| compound | space group | system | theory | remark | result | measured |
|---|---|---|---|---|---|---|
| monoclinic CdHg5Se5S | Pm, no. 6 | - | PBE | - | energy of mixing ΔE_mix (reference states: CdHg5S6 and CdHg5Se6, both in space group Pm) 1.640 meV atom⁻¹ | - |
| hexagonal HfWN2(11-20) | P-6m2, no. 187 | 8.8 Å thick | PBE | - | vacuum work function 4.23 eV | - |
| Hf2TiC3 | P-3m1 | (10-10) surface, 8.3 Å film | PBEsol | - | vacuum work function 3.70 eV | - |
| tetragonal TiTaO4 | I4_1md, no. 109 | - | PBEsol | - | electronic density of states near the Fermi level (within about 0.4 eV) 0.515 states/eV per atom; electron spin polarization in an energy window around EF 36.97 %; maximum local spin moment 0.403 Bohr magnetons | - |
| cubic EuS | Fm-3m, no. 225 | - | HSE03 | doubtful: the result may owe much to the strain of another method's geometry | calculated band gap 0.00 eV | optical gap 1.64 eV (298 K, absorption edge, optical absorption) |
| CdI2-type HfS2 | - | sheet, 3-layer-thick film | vdW-DF-cx | - | EA 5.23 eV | - |
| orthorhombic Ti2CuAl | Pmmm, no. 47 | - | EAM (force field) | doubtful: it relaxed to a cell whose proportions differ from the given one's by over 8% | average volume per atom 16.1 Å³/atom | - |
| SbAs2P | Pm | - | PBEsol | - | mass per unit volume 5.574 g/cm^3; ⟨dNN⟩ 2.488 Å; average distance from P to its 3 nearest neighbors 2.447 Å; average distance from Sb to its 3 nearest neighbors 2.716 Å | - |
| tetragonal Sr2HfTiO6 | I4/m, no. 87 | - | PBEsol | - | average volume per atom 12.7 Å³/atom | - |
| Bi4S3Se3 | C2/m | sheet, 1 layer | SevenNet-0+D3(BJ) (machine-learned potential) | - | ΔEf -0.38 eV per atom | - |
| trigonal CdZnO2(11-20) | P3m1, no. 156 | 3.4 Å thick | PBE | - | E_vac − E_VBM 5.87 eV | - |
| InSb(110) | - | 11.5 Å thick | r2SCAN | - | EA 3.90 eV | electron affinity 4.59 eV (single crystal, (110) face, photoelectric threshold minus gap) |
| monoclinic Cs2MnTe2 | C2/c, no. 15 | Ba replacing Cs, 1-in-12 replacement | PBE+U | doubtful: the moment doesn't fit the electron count, so bands are partly filled on this k-mesh | total magnetic moment per cell 0.503 Bohr magnetons; maximum local spin moment 4.536 Bohr magnetons | - |
| B20 PtAl(001) | P2_13, no. 198 | 4.9 Å thick | r2SCAN | doubtful: it includes the strain energy of another functional's geometry | surface energy per unit area 1.51 J/m^2 | - |
| monoclinic NiCu(110) | C2/m, no. 12 | 4.8 Å thick | PET-OMat-S (machine-learned potential) | - | surface energy per unit area 2.23 J/m^2 | - |
| gamma-InSe | R3m, no. 160 | - | r2SCAN+D3(BJ) | - | calculated band gap 0.70 eV | band gap 1.35 eV (layered bulk crystal, polytype not specified, optical transmission) |
| NiCu6 | C2/m | - | EAM (force field) | - | average volume per atom 11.8 Å³/atom | - |
| orthorhombic ZnAg11Sb4 | Fmm2, no. 42 | - | LAK | - | electronic density of states near the Fermi level (within about 0.4 eV) 0.271 states/eV per atom | - |
| Rb4STe | R-3m | neutral Rb vacancy (4-fold site), 24-atom cell | SCAN | - | calculated widest DOS gap near the Fermi level EF 2.048 eV; calculated energy separation between the highest filled and lowest empty states 0.000 eV | - |
| L12 NiPt3 | - | Mn replacing Ni, 1-in-8 replacement | r2SCAN+rVV10 | doubtful | total magnetic moment per cell 15.06 Bohr magnetons | - |
| orthorhombic WMoGeSi3(010) | Amm2, no. 38 | 9.1 Å thick | PBE | doubtful | electronic density of states near the Fermi level (within about 0.2 eV) 0.497 states/eV per atom | - |
| AlVO4 | I-4m2 | Pb substituting for Al, 1 in 5 | LDA | doubtful: the moment doesn't fit the electron count, so bands are partly filled on this k-mesh | total magnetic moment per cell 0.886 Bohr magnetons; maximum local spin moment 0.189 Bohr magnetons | - |
| body-centered cubic K(111) | - | 10.5 Å thick | PBE | doubtful | electronic density of states near the Fermi level (within about 0.2 eV) 0.956 states/eV per atom | - |
| orthorhombic K2AgAs | Cmcm, no. 63 | - | PET-OMAD-S+D3(BJ) (machine-learned potential) | - | B0 26 GPa | - |
| tetragonal VMnC(100) | I-4m2, no. 119 | 3.9 Å thick | PW91 | doubtful: it includes the strain energy of another functional's geometry | surface energy per unit area 1.97 J/m^2 | - |
| tetragonal CuBiOTe(100) | P4/nmm, no. 129 | 8.0 Å thick | PBEsol | - | surface energy per unit area 0.41 J/m^2 | - |
| tetragonal RuNi(110) | P4/mmm, no. 123 | 5.4 Å thick | r2SCAN | - | ⟨dNN⟩ 2.517 Å; height difference between the highest and lowest nuclei in the film 3.545 Å; min. internuclear distance 2.505 Å | - |
| tetragonal SnGeO4(100) | P-42_1m, no. 113 | 4.6 Å thick | RPBE | doubtful: it includes the strain energy of another functional's geometry | surface energy per unit area 0.42 J/m^2 | - |
| monoclinic W2S3Se | Pm, no. 6 | sheet, 3-layer-thick film | PBE+D3(BJ) | doubtful | EA 4.15 eV | - |
| rhombohedral In2Ga2AlP5(11-20) | R3m, no. 160 | 4.0 Å thick | MACE-MPA-0 (machine-learned potential) | - | surface energy per unit area 0.56 J/m^2 | - |
| orthorhombic CdZnSnO4 | Pmc2_1, no. 26 | - | PBE+D3(BJ) | doubtful: it relaxed to a cell whose proportions differ from the given one's by over 8% | average volume per atom 12.2 Å³/atom | - |
| NiSi2 | Fm-3m | (111) surface, 6.2 Å film | PBEsol | - | vacuum work function 4.55 eV | NiSi2 (Fm-3m): work function 5.03 eV |